formula  space group  system  method  remark  result  experiment
CaWO4  I41/a  +3% uniaxial strain along [001]  PBEsol  without LO-TO splitting  maximum zone-center phonon frequency (no LO-TO splitting) 905 cm^-1  unstrained CaWO4 (scheelite, I41/a): highest zone-centre phonon 912 cm⁻¹ (quoted from earlier observation)
La2TiInO6 (lanthanum titanium indium oxide)  R-3, no. 148  -  PBEsol  -  minimum optical phonon frequency ω_min at the Γ point (imaginary modes negative) 55.41 cm^-1  -
Al4NPAs2  P-42m, no. 111  +2% biaxial strain in the (001) plane  HSE06  -  minimum optical phonon frequency ω_min at the Γ point (imaginary modes negative) 118.5 cm^-1  -
intermetallic NiCu2Sn  Amm2, no. 38  -  PET-OMat-S (machine-learned potential)  -  shear modulus (VRH average) 47.02 GPa; VRH-averaged elastic modulus E 125.4 GPa; Poisson's ratio νH in the Hill approximation 0.334; longitudinal acoustic velocity (polycrystalline average) 4.543 km s⁻¹; isotropic aggregate VS 2.269 km s⁻¹; Debye temperature ΘD from the average sound velocity 315.7 K  -
KNaZnS2  C2/c  -  LDA  -  theoretical lowest direct bandgap 2.135 eV  -
monoclinic Cu2GeS3  -  +0.8% uniaxial strain along [001]  r2SCAN  -  unit-cell edge length a 6.427 angstrom; lattice parameter b 11.18 angstrom; unit-cell edge length c 6.495 angstrom; density ρ 4.466 g/cm³; average nearest-neighbor distance 2.249 angstrom; shortest center-to-vertex distance in the Cu coordination polyhedron 2.278 angstrom  Cu2GeS3 (Cc): a = 6.44, b = 11.32, c = 6.43 Å (on the paper's own axes); unstrained Cu2GeS3 (Cc): density 4.36 g/cm³
scheelite-type LuVO4  I41/a, no. 88  +2.4% biaxial strain in the (110) plane, other dimensions held  PBEsol  -  total (electronic + ionic) dielectric constant 19.2  -
intermetallic CoPt2Al4  R-3m, no. 166  +1.2% biaxial strain in the (0001) plane  MACE-MPA-0 (machine-learned potential)  -  V/N 15.1 Å^3/atom  -
Mg2ZnCdSe4 (magnesium zinc cadmium selenide)  Cm, no. 8  +3% biaxial strain in the (010) plane, other dimensions held  SOGGA  -  E(ε) − E(0) 15.78 meV per atom; average in-plane stress (tensile positive) 3.242 GPa  -
BaCa3O4 (barium calcium oxide)  P4/mmm, no. 123  -  r2SCAN  without LO-TO splitting  maximum zone-center phonon frequency (no LO-TO splitting) 510 cm^-1  -
LuSbO4  I41/a, no. 88  -  vdW-DF2  doubtful  harmonic average of the effective mass of holes over crystal directions 4.769 m₀  -
intermetallic PdIn2  Fm-3m, no. 225  -  r2SCAN  without LO-TO splitting  maximum zone-center phonon frequency (no LO-TO splitting) 151 cm^-1  -
Mg2Y6Ga3Si (magnesium yttrium gallium silicide)  I4mm, no. 107  -2.4% biaxial strain in the (001) plane  MACE-MPA-0 (machine-learned potential)  without LO-TO splitting  maximum zone-center phonon frequency (no LO-TO splitting) 226 cm^-1  -
t-ZrO2  -  -  PBEsol  -  total (electronic + ionic) dielectric constant 51.8  static permittivity 26 (tetragonal, ceramic, 298 K, at 100 kHz)
Ti2TaS5Se  P3m1  -  HISS  -  density of states within about 0.2 eV of the Fermi energy 0.244 states/eV per atom  -
TiCo2Al2  I4/mmm  at 2 GPa  r2SCAN-L  -  total magnetic moment per atom 0.55 μB per atom  -